DFT results

## Ni3Ag3Sn2 in P4mm, at 10 GPa
PET-OMat-S (machine-learned potential) results
volume: 15 Å³/atom

## 14H-SiC in P3m1, +1.6% uniaxial strain along [1-100]
EDIP (force field) results
volume: 10 Å³/atom
experimental value: unstrained SiC (P3m1): volume = 10.35 Å³/atom (diffraction)

## RuZrSr<sub>2</sub>O<sub>6</sub> in I4/m, No. 87
PBE results
volume: 13 Å³/atom

## GaAlP2 in Pmc21
rSCAN results
volume: 20 Å³/atom

## Ge5Si3 in Pmm2, -0.75% uniaxial strain along [100]
Tersoff (force field) results
volume: 22 Å³/atom

## 3R-silver nickelate, -2.4% uniaxial strain along [11-20]
PET-OMat-S (machine-learned potential) results
volume: 12 Å³/atom
experimental value: unstrained AgNiO2 (R-3m): volume = 11.45 Å³/atom (diffraction)

## ZrSn4S10 in P-3m1, -0.8% biaxial strain in the (0001) plane
vdW-DF results
volume: 25 Å³/atom

## RuPdIr2Si8 in P2/m, at 2.5 GPa
PET-OMAD-S (machine-learned potential) results
volume: 15 Å³/atom

## CuMgP in Pnma, No. 62
PBEsol results
volume: 14 Å³/atom

## zirconium(IV) nitride in I-43d, No. 220
MACE-MPA-0 (machine-learned potential) results
volume: 16 Å³/atom

## Mg<sub>3</sub>SSe<sub>2</sub> in P3m1, No. 156
SevenNet-0 (machine-learned potential) results
volume: 26 Å³/atom

## hexagonal dicobalt germanide in P6<sub>3</sub>/mmc, No. 194, at 4 GPa
PBE results
volume: 11 Å³/atom

## VHfO<sub>4</sub> in P-4m2, No. 115, at 3 GPa
PBE results
volume: 10 Å³/atom

## Sn<sub>2</sub>In<sub>3</sub>CuAg<sub>2</sub> in Pm, No. 6
r2SCAN results
volume: 22 Å³/atom

## B2 nickel monoaluminide
TPSS results
volume: 12 Å³/atom
experimental value: volume = 11.96 Å³/atom (diffraction)

## CsCl-type indium monoselenide
PBE results
volume: 24 Å³/atom